Computed values

hybrid DFT (HSE06) predicts that hexagonal AlC2STi4 (space group P-6m2) has a C33 of 334.3 GPa, a C44 of 144.8 GPa, a Hill-averaged Poisson ratio of 0.173, a longitudinal wave velocity of the polycrystalline aggregate of 9.047 km s⁻¹, a transverse wave speed c_T in a polycrystalline solid of 5.691 km s⁻¹ and a Debye temperature from elastic constants of 793.6 K. DFT-PBEsol gives tetragonal AuCIrY2 (space group P4/mmm) a C33 of 475.4 GPa, a C44 of 40.12 GPa, a Drude plasma energy ħω_p averaged over directions of 4.402 eV, an in-plane Drude plasma frequency of 4.301 eV, a Drude plasma energy ħω_p along the c axis of 4.597 eV and a direction-averaged ρλ of 16.98 10⁻¹⁶ Ω m². DFT-PBEsol predicts that tetragonal BaCu2InSn (space group I-4m2) has a C33 of 85.97 GPa, a C44 of 39.10 GPa, a Drude plasma energy ħω_p averaged over directions of 5.042 eV, an in-plane Drude plasma frequency of 5.585 eV, a Drude plasma energy ħω_p along the c axis of 3.725 eV and a direction-averaged ρλ of 12.97 10⁻¹⁶ Ω m². DFT-PBEsol predicts that EuGe2-type BaSi2 has a C33 of 78.84 GPa, a C44 of 54.20 GPa, a Hill-averaged Poisson ratio of 0.212, a longitudinal wave velocity of the polycrystalline aggregate of 5.052 km s⁻¹, a transverse wave speed c_T in a polycrystalline solid of 3.055 km s⁻¹ and a Debye temperature from elastic constants of 346.2 K. In experiments on BaSi2 (Pnma), the longitudinal speed of sound is 4.1 km/s (measured sound velocity) and the Debye temperature is 260 K. WC gives tetragonal CaInLa2S (space group P4/mmm) a C33 of 106.0 GPa, a C44 of 19.01 GPa, a Hill-averaged Poisson ratio of 0.265, a longitudinal wave velocity of the polycrystalline aggregate of 4.267 km s⁻¹, a transverse wave speed c_T in a polycrystalline solid of 2.414 km s⁻¹ and a Debye temperature from elastic constants of 253.7 K. HSEsol predicts that Rh2In2Sn (space group P-3m1) has a C33 of 252.6 GPa, a C44 of 60.83 GPa, a Hill-averaged Poisson ratio of 0.321, a longitudinal wave velocity of the polycrystalline aggregate of 4.824 km s⁻¹, a transverse wave speed c_T in a polycrystalline solid of 2.479 km s⁻¹ and a Debye temperature from elastic constants of 312.7 K. DFT-PBEsol gives Ti2Al3 (space group P4/m) a C33 of 184.0 GPa, a C44 of 115.9 GPa, a Hill-averaged Poisson ratio of 0.212, a longitudinal wave velocity of the polycrystalline aggregate of 7.793 km s⁻¹, a transverse wave speed c_T in a polycrystalline solid of 4.712 km s⁻¹ and a Debye temperature from elastic constants of 619.4 K. DFT-PBEsol gives tetragonal MgTi2Zr3 (space group P4/mmm) a C33 of 125.9 GPa, a C44 of 50.80 GPa, a Drude plasma energy ħω_p averaged over directions of 3.983 eV, an in-plane Drude plasma frequency of 4.481 eV, a Drude plasma energy ħω_p along the c axis of 2.725 eV and a direction-averaged ρλ of 11.26 10⁻¹⁶ Ω m². DFT-PBEsol predicts that MgZrAg (space group P63/mmc) has a C33 of 186.3 GPa, a C44 of 26.67 GPa, a Drude plasma energy ħω_p averaged over directions of 3.929 eV, an in-plane Drude plasma frequency of 2.429 eV, a Drude plasma energy ħω_p along the c axis of 5.873 eV and a direction-averaged ρλ of 15.97 10⁻¹⁶ Ω m². DFT-PBEsol gives hexagonal KLiTe (space group P-6m2) a C33 of 30.44 GPa, a C44 of 8.53 GPa, a Hill-averaged Poisson ratio of 0.237, a longitudinal wave velocity of the polycrystalline aggregate of 3.407 km s⁻¹, a transverse wave speed c_T in a polycrystalline solid of 2.000 km s⁻¹ and a Debye temperature from elastic constants of 210.6 K. hybrid DFT (HSE06) gives tetragonal ordered In0.5Al1.5Ru (space group P4/mmm) a C33 of 131.3 GPa, a C44 of 80.72 GPa, a Hill-averaged Poisson ratio of 0.264, a longitudinal wave velocity of the polycrystalline aggregate of 5.683 km s⁻¹, a transverse wave speed c_T in a polycrystalline solid of 3.220 km s⁻¹ and a Debye temperature from elastic constants of 431.9 K. DFT-PBEsol gives hexagonal PtSiTi (space group P63mc) a C33 of 201.9 GPa, a C44 of 76.09 GPa, a Drude plasma energy ħω_p averaged over directions of 2.290 eV, an in-plane Drude plasma frequency of 2.468 eV, a Drude plasma energy ħω_p along the c axis of 1.886 eV and a direction-averaged ρλ of 29.64 10⁻¹⁶ Ω m². DFT-PBEsol predicts that MgY2ScN (space group P4/mmm) has a C33 of 156.8 GPa, a C44 of 64.57 GPa, a Hill-averaged Poisson ratio of 0.216, a longitudinal wave velocity of the polycrystalline aggregate of 6.177 km s⁻¹, a transverse wave speed c_T in a polycrystalline solid of 3.717 km s⁻¹ and a Debye temperature from elastic constants of 444.3 K. DFT-PBEsol predicts that Ta2CoAl3 (space group R-3m) has a C33 of 351.2 GPa, a C44 of 123.1 GPa, a Hill-averaged Poisson ratio of 0.235, a longitudinal wave velocity of the polycrystalline aggregate of 5.961 km s⁻¹, a transverse wave speed c_T in a polycrystalline solid of 3.508 km s⁻¹ and a Debye temperature from elastic constants of 475.9 K. DFT (r2SCAN) predicts that tetragonal CdN2Si (space group I-42d) has a C33 of 232.1 GPa, a C44 of 140.3 GPa, a Hill-averaged Poisson ratio of 0.286, a longitudinal wave velocity of the polycrystalline aggregate of 7.374 km s⁻¹, a transverse wave speed c_T in a polycrystalline solid of 4.037 km s⁻¹ and a Debye temperature from elastic constants of 588.3 K. hybrid DFT (HSE06) gives tetragonal AlCa3N3 (space group P4/mmm) a C33 of 152.3 GPa, a C44 of 26.17 GPa, a Hill-averaged Poisson ratio of 0.293, a longitudinal wave velocity of the polycrystalline aggregate of 6.886 km s⁻¹, a transverse wave speed c_T in a polycrystalline solid of 3.728 km s⁻¹ and a Debye temperature from elastic constants of 488.5 K. DFT (r2SCAN) predicts that Be4CdS5 (space group I-4m2) has a C33 of 151.3 GPa, a C44 of 53.61 GPa, a Hill-averaged Poisson ratio of 0.269, a longitudinal wave velocity of the polycrystalline aggregate of 7.001 km s⁻¹, a transverse wave speed c_T in a polycrystalline solid of 3.938 km s⁻¹ and a Debye temperature from elastic constants of 514.4 K. DFT-PBEsol gives tetragonal CHgNiRh2 (space group P4/mmm) a C33 of 330.9 GPa, a C44 of 75.39 GPa, a Hill-averaged Poisson ratio of 0.335, a longitudinal wave velocity of the polycrystalline aggregate of 5.310 km s⁻¹, a transverse wave speed c_T in a polycrystalline solid of 2.644 km s⁻¹ and a Debye temperature from elastic constants of 378.4 K. DFT-PBEsol gives tetragonal N3Ti4 (space group I4/mmm) a C33 of 458.2 GPa, a C44 of 143.1 GPa, a Hill-averaged Poisson ratio of 0.276, a longitudinal wave velocity of the polycrystalline aggregate of 8.993 km s⁻¹, a transverse wave speed c_T in a polycrystalline solid of 5.002 km s⁻¹ and a Debye temperature from elastic constants of 756.5 K. hybrid DFT (HSE06) predicts that tetragonal SnZr2 (space group I4/mcm) has a C33 of 229.3 GPa, a C44 of 90.31 GPa, a Hill-averaged Poisson ratio of 0.234, a longitudinal wave velocity of the polycrystalline aggregate of 5.365 km s⁻¹, a transverse wave speed c_T in a polycrystalline solid of 3.163 km s⁻¹ and a Debye temperature from elastic constants of 368.6 K. DFT-PBEsol gives tetragonal Ru3Si2Zn (space group P4/mmm) a C33 of 362.5 GPa, a C44 of 95.00 GPa, a Drude plasma energy ħω_p averaged over directions of 6.207 eV, an in-plane Drude plasma frequency of 6.814 eV, a Drude plasma energy ħω_p along the c axis of 4.767 eV and a direction-averaged ρλ of 7.842 10⁻¹⁶ Ω m². DFT-PBEsol predicts that trigonal N3ScZr2 (space group P-3m1) has a C33 of 446.1 GPa, a C44 of 185.0 GPa, a Hill-averaged Poisson ratio of 0.223, a longitudinal wave velocity of the polycrystalline aggregate of 8.583 km s⁻¹, a transverse wave speed c_T in a polycrystalline solid of 5.124 km s⁻¹ and a Debye temperature from elastic constants of 746.5 K. DFT-PBEsol gives trigonal La3P2S (space group P-3m1) a C33 of 118.5 GPa, a C44 of 64.90 GPa, a Drude plasma energy ħω_p averaged over directions of 3.690 eV, an in-plane Drude plasma frequency of 3.801 eV, a Drude plasma energy ħω_p along the c axis of 3.457 eV and a direction-averaged ρλ of 24.49 10⁻¹⁶ Ω m². DFT-PBEsol predicts that trigonal Co2LaSn2Zr (space group P-3m1) has a C33 of 128.5 GPa, a C44 of 61.98 GPa, a Hill-averaged Poisson ratio of 0.260, a longitudinal wave velocity of the polycrystalline aggregate of 4.715 km s⁻¹, a transverse wave speed c_T in a polycrystalline solid of 2.687 km s⁻¹ and a Debye temperature from elastic constants of 325.1 K.